Calculated properties

InGa₅Te₆ (indium gallium telluride), sheet, +2.4% biaxial strain in its plane / PBEsol+D3(BJ) / calculated smallest direct gap: 1.350 eV
zinc germanium nitride in R3m, at 10 GPa / RPBE (remark: without LO-TO splitting) / highest-frequency Γ mode without LO–TO splitting: 769 1/cm; vs lab value: ZnGeN2 (Pna21) at ambient pressure: highest zone-centre phonon 785.9 cm⁻¹ (single crystal, polarized micro-Raman)
Sr3ZrTi2O9 in P4/mmm / PBE0 / calculated energy band gap: 3.94 eV
TiCo₆Ge₆ (titanium cobalt germanide) in P6/mmm / PW91 / density of states within about 0.4 eV of the Fermi energy: 0.766 states/eV per atom
Ni2GaAl in Fm-3m / DFT (LDA) / density of states within about 0.2 eV of the Fermi energy: 0.404 states/eV per atom / ⟨v_F⟩: 7.466 10⁵ m/s
IrCoAl₂ intermetallic in P4/mmm / DFT (LDA) / V/N: 12.1 Å^3/atom
TaReS2Se2 in P-6m2 / PBE+D3(BJ) / enthalpy of formation: -0.68 eV atom⁻¹
NbMoSe₂S₂ in P3m1 / GFN1-xTB (tight binding) / density of states within about 0.2 eV of the Fermi energy: 0.780 states/eV per atom